DFT results

HfZr2Ru4Ge2Si2 [Immm] | SOGGA | atomic volume: 15.6 A^3/atom
Mg4Sn3S7 [Imm2], at 2 GPa | PBEsol | atomic volume: 19.9 A^3/atom
MgAg2GeTe4 [Fmm2] | r²SCAN | atomic volume: 31.9 A^3/atom
face-centered cubic Zr | rVV10 | atomic volume: 23.5 A^3/atom [measured: Zr (Im-3m): volume 23.72 Å³/atom (diffraction)]
VN [I41md] | r2SCAN+rVV10 | atomic volume: 8.5 A^3/atom [measured: VN (Fm-3m): volume 8.82 Å³/atom (293 K, diffraction)]
rock-salt GaN [Fm-3m] | GFN1-xTB (tight binding) | atomic volume: 11.0 A^3/atom [measured: GaN (P63mc): volume 11.52 Å³/atom (diffraction)]
NiNa<sub>2</sub>O<sub>3</sub> [No. 12] | MACE-MPA-0 (machine-learned potential) | atomic volume: 10.7 A^3/atom
ZnLaGe [No. 194] | r²SCAN | atomic volume: 23.1 A^3/atom
Cu<sub>6</sub>NiNb<sub>2</sub>Ti [No. 99] | AM05 | atomic volume: 13.0 A^3/atom
Ni<sub>2</sub>IrTa [No. 123] | BLYP | atomic volume: 13.9 A^3/atom
C15 Al<sub>2</sub>Sc [No. 227] | r²SCAN | atomic volume: 18.0 A^3/atom
Mo<sub>2</sub>Na<sub>8</sub>N<sub>4</sub>SO<sub>3</sub> [No. 1] | PBEsol | atomic volume: 16.2 A^3/atom
ilmenite SnCdO<sub>3</sub> | SevenNet-0 (machine-learned potential) | atomic volume: 13.6 A^3/atom
SrMoF6 [R-3] | PBEsol | atomic volume: 20.5 A^3/atom
Zn<sub>6</sub>Zr<sub>3</sub>HfSc<sub>2</sub> [No. 107], -2% biaxial strain in the (001) plane | PET-OMat-S (machine-learned potential) | atomic volume: 18.4 A^3/atom
AlYCl<sub>6</sub> [No. 5] | HSE06+D3 | atomic volume: 27.1 A^3/atom